{"formula": "Sc₂Fe₃Ir", "sg": "R-3m", "case": "parallel spin configuration", "xc": "DFT (PBEsol)", "mean atomic volume [Å^3/atom]": 14}
{"formula": "MgB₄", "sg": "Pnma", "case": "+3.6% biaxial strain parallel to (001), zero out-of-plane strain", "xc": "DFT (PBEsol)", "calculated minimum direct band gap [eV]": 0.515}
{"formula": "LaPtPb₂Si", "sg": "I4mm", "case": "-1.2% uniaxial strain parallel to [110]", "xc": "DFT (PBEsol)", "mean atomic volume [Å^3/atom]": 24}
{"formula": "Ag₂SiO₃", "sg": "P2₁2₁2₁", "case": "+1.5% equibiaxial strain in (001)", "xc": "DFT (r2SCAN)", "calculated band gap E_g [eV]": 1.0}
{"formula": "NbAlF3", "sg": "Pm-3m", "case": "on the lattice of NbInF3", "xc": "DFT (PBEsol)", "density of states N(E) averaged over approximately E_F ± 0.2 eV [states/eV per atom]": 1.250}
{"formula": "Mg₂Hg₂ZnSe₅", "sg": "Imm2", "xc": "hybrid DFT (HSE06)", "calculated minimum direct band gap [eV]": 1.607}
{"formula": "COS", "sg": "R3m", "case": "at a pressure of 4 GPa", "xc": "r²SCAN+D3(BJ)", "mean atomic volume [Å^3/atom]": 16}
{"formula": "Sc2FeSn4Ge2", "sg": "I4/mmm", "xc": "LAK", "remark": "doubtful", "density of states N(E) averaged over approximately E_F ± 0.2 eV [states/eV per atom]": 0.190}
{"formula": "W5Co2Ni5", "sg": "C2/m", "xc": "DFT (PBEsol)", "density of states N(E) averaged over approximately E_F ± 0.4 eV [states/eV per atom]": 0.965}
{"formula": "HfNbVTe₆", "sg": "P3m1", "xc": "rev-vdW-DF2", "calculated band gap E_g [eV]": 0.0}
{"formula": "InScN2", "sg": "P3m1", "xc": "DFT (r2SCAN)", "CBM effective mass [mₑ]": 0.17}
{"formula": "Y₂Cu₂Ga", "sg": "Cmmm", "xc": "SevenNet-0 (machine-learned potential)", "E_f [eV atom⁻¹]": -0.4}
{"formula": "MnSe", "sg": "P6₃/mmc", "case": "parallel spin configuration", "xc": "DFT (PBEsol)", "unit-cell parameter a [angstrom]": 3.756, "c [angstrom]": 5.661, "calculated density [g/cm³]": 6.431, "average distance from each atom to its closest neighbor [angstrom]": 2.589, "experiment": "MnSe (cubic, Fm-3m): density = 5.45 g/cm³ (298 K)"}
{"formula": "WMo₅N₃", "sg": "P3m1", "case": "+3% equibiaxial strain in (0001)", "xc": "vdW-DF-C09", "density of states N(E) averaged over approximately E_F ± 0.2 eV [states/eV per atom]": 0.634}
{"formula": "BiInTe3", "sg": "R3m", "case": "on the lattice of BiAsTe3", "xc": "rVV10", "calculated band gap E_g [eV]": 0.0}
{"formula": "Cd₄SnSiO₈", "sg": "P2/m", "case": "at a pressure of 6 GPa", "xc": "MACE-MPA-0 (machine-learned potential)", "mean atomic volume [Å^3/atom]": 12}
{"formula": "Hf3NbO8", "sg": "Cmmm", "case": "-1% uniaxial strain along [001]", "xc": "DFT (r2SCAN)", "strain energy [meV atom⁻¹]": 0.615, "axial stress under uniaxial loading (tensile positive) [GPa]": -1.988}
{"formula": "BaLaGe₂", "sg": "Cmcm", "xc": "PET-OMat-S (machine-learned potential)", "mean atomic volume [Å^3/atom]": 31}
{"formula": "Ni₃C", "sg": "P6₃22", "case": "+0.75% equibiaxial strain in (10-10)", "xc": "DFT-LDA", "calculated band gap E_g [eV]": 0.0}
{"formula": "GeAs₂S₂Te₂", "sg": "Pmm2", "case": "at a pressure of 0.5 GPa", "xc": "r²SCAN+D3(BJ)", "mean atomic volume [Å^3/atom]": 25}
{"formula": "antiperovskite Sc₃InN", "case": "at a pressure of 1.5 GPa", "xc": "DFT (r2SCAN)", "mean atomic volume [Å^3/atom]": 18, "experiment": "Sc3InN (Pm-3m) at ambient pressure: volume = 17.60 Å³/atom (diffraction)"}
{"formula": "RuFeCoGa", "sg": "P4/nmm", "xc": "DFT (r2SCAN)", "density of states N(E) averaged over approximately E_F ± 0.4 eV [states/eV per atom]": 0.603, "spin polarization near the Fermi level [%]": 9.55, "maximum site-projected spin moment [μ_B]": 2.993, "configurational energy (F-43m ordering taken as zero) [meV atom⁻¹]": -14.08}
{"formula": "BaOsFeO₆", "sg": "P-31m", "xc": "DFT (PBEsol)", "magnetic moment per atom [μB per atom]": 0.3}
{"formula": "Fe₂NiSn", "sg": "P4/mmm", "case": "keeping the Ir₂NiSn lattice", "xc": "LDA+SOC", "density of states N(E) averaged over approximately E_F ± 0.2 eV [states/eV per atom]": 1.301, "maximum site-projected spin moment [μ_B]": 2.328, "maximum absolute local orbital moment [μ_B]": 0.082}